Computed values

revPBE gives B2 CaCd (space group Pm-3m) a V/N of 29.6 Å³ per atom. MACE-MPA-0 (machine-learned potential) predicts that wurtzite GaAs (space group P6₃mc) has a V/N of 23.7 Å³ per atom. When GaAs (F-43m) is measured, the volume is 22.59 Å³/atom (diffraction). GGA-PBE predicts that trigonal Mg₂CdZnS₄ (space group P3m1) has a V/N of 23.1 Å³ per atom. GGA-PBEsol gives tetragonal LaSbTe (space group P4/nmm) a V/N of 30.0 Å³ per atom. LDA predicts that triclinic ScGa₂Al₃N₆ (space group P1) has a V/N of 11.1 Å³ per atom. PET-OMAD-S (machine-learned potential) predicts that GeSi3 (space group P2/m) has a V/N of 20.6 Å³ per atom. PET-OMAD-S (machine-learned potential) predicts that ScTaPbGe3 (space group C2) has a V/N of 18.4 Å³ per atom. MACE-MPA-0 (machine-learned potential) predicts that trigonal Cd₃SSe₂ (space group P3̄m1) has a V/N of 22.7 Å³ per atom.